Simulation summary

HfNbCSn [No. 164], neutral missing C atom (next to 6 Hf), 32-atom supercell
functional: r2SCAN
avg. 1NN radial relaxation around the defect (+ outward, − inward): 0.046 angstrom
displacement d_max of the most displaced host atom: 0.048 angstrom

Ga4NP2Sb [P3m1], (11-20) surface, 9.5 Å film
functional: HSE06
remark: doubtful: it includes the strain energy of another functional's geometry
surface energy γ: 0.0 J/m²

BiF3(100) surface [No. 63], t_film = 9.5 Å
functional: r2SCAN
ionization energy: 7.3 eV

KPdH [Cmcm], neutral Pd vacancy, 36-atom cell
functional: HSE06
computed maximum gap around the Fermi energy: 1.570 eV
computed electronic gap between occupied and empty levels: 1.570 eV

Nb3B2 [No. 127], Ge dopant on a Nb site (6-fold site), site fraction 1/18
functional: HSE06
substitution energy: 3.9 eV

NaLiZnTe2 [P3m1], (11-20) surface, 13.3 Å film
functional: r2SCAN
EA: 3.0 eV

CuRhTi [No. 107]
functional: AM05
remark: doubtful: it includes the strain energy of another functional's geometry
heat of formation: -0.5 eV/atom

AlVO4 [Pnc2], neutral Al-on-V antisite, 24-atom cell
functional: PBEsol
remark: doubtful
computed maximum gap around the Fermi energy: 1.551 eV

Pd2La3Si2N3(100) surface [No. 139], t_film = 7.7 Å
functional: PET-OMAD-S (machine-learned potential)
surface energy γ: 1.0 J/m²

Hf4MgN5, film with its surfaces parallel to the (001) planes, thickness ≈ 9 Å, indexed as {100} in the underlying cubic cell
functional: HSE06
computed energy gap: 0.0 eV

Cr2NbTaHf2N6 [No. 5]
functional: MS1
remark: doubtful: it includes the strain energy of another functional's geometry
heat of formation: -1.1 eV/atom

UK2O4 [No. 139]
functional: SevenNet-0 (machine-learned potential)
V/N: 18 Å3/atom
observed: volume 17.62 Å³/atom (diffraction)